Formula  Symmetry  Case  observed  Method  Remark  Result
LaTaON2 (lanthanum tantalum oxynitride)  C2, #5  -  -  r2SCAN meta-GGA  -  net magnetic moment μ 0.00 μB/atom
Ba2ZnI2Cl4  Fmm2  -  -  r2SCAN, of the electrons alone, at long wavelengths  -  birefringence 0.035; refractive index 1.877
Mg5CaSb4  I-4m2, #119  -  -  r2SCAN+rVV10  -  ΔE_f -0.56 eV/atom
hexagonal antiperovskite BiBa3N  -  -  -  r2SCAN+rVV10  -  ρ_calc 6.30 g/cm^3; decomposition energy (negative if stable) -160 meV/atom; E_coh 3.89 eV/atom
ScOCl (scandium oxychloride)  Pmmn, #59  temperature: 300  -  Boltzmann equation in PET-OMAD, on a structure that the potential relaxed and DFT didn't  -  average phonon thermal conductivity at room temperature from Boltzmann transport with an ML potential 7.14 W m⁻¹ K⁻¹; κ_ph at room temperature along the most thermally conductive direction, from the BTE using a machine learning potential (MLP) 12.99 W m⁻¹ K⁻¹; average isotopically pure lattice thermal conductivity at room temperature (BTE, machine-learning potential) 7.24 W m⁻¹ K⁻¹; average phonon linewidth-to-frequency ratio at room temperature from the Boltzmann transport equation with a machine-learned interatomic potential 3.7 %; off-diagonal fraction κ_OD/κ_L at room temperature (phonon Boltzmann transport, MLFF) 2 %; four-phonon scattering rate normalized to the total rate for heat-carrying phonons at room temperature (BTE with MLP force constants) 15 %
TcScB2  Amm2, #38  -  -  DFT (PBE)  -  net magnetic moment μ 0.00 μB/atom
Ni4Nb  I4/m, #87  -  -  DFT (PBE)  -  net magnetic moment μ 0.00 μB/atom
Pd2BaS4  P2_1/m, #11  -  -  HSE06 hybrid DFT  -  theoretical E_g 1.76 eV
HfWTc2  Fm-3m  -  -  r2SCAN meta-GGA  -  mean atomic volume 16.0 Å³ per atom
Tl2PbMo2O8  R-3m  -  -  r2SCAN+rVV10  -  ΔE_f -1.80 eV/atom
LuNb2AlC2  P63/mmc  -  -  r2SCAN meta-GGA  -  width of the spectral range with hyperbolic behavior 0.06 eV; metric chroma (C*) 8; L* 75; CIE a* 2; b* component in CIE L*a*b* color space 7; plasma energy (minimum over polarisation directions) 2.35 eV
InScCs2Br6  Fm-3m, #225  -  -  HSE06 hybrid DFT  -  theoretical E_g 3.02 eV
MgIn2S4 (magnesium indium sulfide)  P-3m1, #164  -  -  r2SCAN+rVV10  -  theoretical E_g 1.47 eV
NiLuP  P-6m2, #187  pH: 7  -  a Pourbaix diagram (r2SCAN, with tabulated energies of ions and oxides)  -  Pourbaix decomposition energy at pH 7 and 1.23 V 5.80 eV/atom; atomic fraction lost to dissolution or gas evolution at pH 7 and 1.23 V (excluding O and H) 33 %; PBR based on oxygen-containing solid products (pH 7, 1.23 V) 1.4
Al2MgGe2  P-3m1, #164  -  -  r2SCAN meta-GGA  -  mean atomic volume 19.6 Å³ per atom
Ir2NaSi2  I4/mmm, #139  -  -  linear response in r2SCAN  -  λ_ep (r2SCAN) 0.44
ZnBa2Br3Cl3  P3, #143  -  -  at 0 K, r2SCAN+rVV10  -  largest component of the clamped Pockels tensor 1.22 pm/V; largest n³r at constant strain 8.7 pm/V; maximum clamped electro-optic figure of merit n³r/ε (ε along the field) 0.75 pm/V
MnAg2P2  P-3m1  -  -  r2SCAN, from the Fermi surface  -  mean plasma frequency 4.90 eV
antiperovskite InSc3N  -  -  -  r2SCAN meta-GGA  -  room-temperature resistivity 21.5 micro-ohm cm
PdGeS3  C2/m, #12  -  -  HSE06 hybrid DFT  -  net magnetic moment μ 0.00 μB/atom
Pt2Ge  I4/mmm  -  -  DFT (PBEsol)  -  net magnetic moment μ 0.00 μB/atom
CuCrO2  P63/mmc  -  -  r2SCAN+U  -  net magnetic moment μ 0.00 μB/atom
Pd2RhLi3  P-6m2, #187  -  -  r2SCAN meta-GGA  -  mean atomic volume 13.5 Å³ per atom
ScPd3Ag  Cmmm  -  -  phonons alone in PBEsol, at 300 K  -  electron MFP at room temperature 26.7 nm
ThSbAs  P4/nmm  -  -  r2SCAN meta-GGA  -  ρ_calc 8.85 g/cm^3; E_coh 4.94 eV/atom; total DOS at the Fermi energy 0.261 per eV per atom
Hg4SbTe3  P-43m  -  -  r2SCAN+rVV10  -  ΔE_f -0.04 eV/atom
PbZnS4C4N4  C2, #5  -  -  DD-r2SCANH with spin-orbit coupling  -  theoretical E_g 4.72 eV
Ag7Li  Fm-3m, #225  -  -  r2SCAN meta-GGA  -  net magnetic moment μ 0.00 μB/atom
PbSnF4 (lead tin fluoride)  Aem2, #39  -  -  r2SCAN+rVV10  without LO-TO splitting  ω_max(Γ) 430 cm⁻¹
BaMgSn3  Pnma  -  -  r2SCAN meta-GGA  -  ΔE_f -0.43 eV/atom
rock-salt mercury selenide  -  -  HgSe (F-43m): cohesive energy 344 kJ/mol, or 1.78 eV per atom (heats of formation); HgSe (tiemannite, F-43m): density 8.24 g/cm³ (calculated from X-ray cell)  r2SCAN+rVV10  -  ρ_calc 10.02 g/cm^3; decomposition energy (negative if stable) 112 meV/atom; E_coh 1.86 eV/atom; total DOS at the Fermi energy 0.57 per eV per atom
LiCl  P63/mmc  -  LiCl (Fm-3m): band gap 9.4 eV  HSE06 hybrid DFT  -  theoretical minimum direct band gap 7.74 eV